First-principles data

- SnSi2C3 [I-4m2], +2.4% isotropic strain within the (001) plane: SCAN cell volume per atom 12.4 A^3/atom
- diamond cubic Si: DFT (PBE) cell volume per atom 20.4 A^3/atom; vs experimental value: volume = 20.02 Å³/atom (298 K, diffraction)
- ilmenite KSbO3: DFT (PBE) cell volume per atom 16.1 A^3/atom; vs experimental value: volume = 15.11 Å³/atom (diffraction)
- Al2NP [P3m1], -1% biaxial strain in the (0001) plane: r2SCAN meta-GGA cell volume per atom 14.7 A^3/atom
- ZrHfSiGe [Pmma]: MACE-MPA-0 (machine-learned potential) (remark: doubtful) cell volume per atom 18.5 A^3/atom
- WGeV [I4mm]: SevenNet-l3i5 (machine-learned potential) cell volume per atom 14.6 A^3/atom
- SnNbPb2O6 [P4/mmm]: DFT (PBEsol) cell volume per atom 13.4 A^3/atom
- paratellurite (TeO2): DFT (PBEsol) cell volume per atom 14.4 A^3/atom; vs experimental value: volume = 14.70 Å³/atom (diffraction)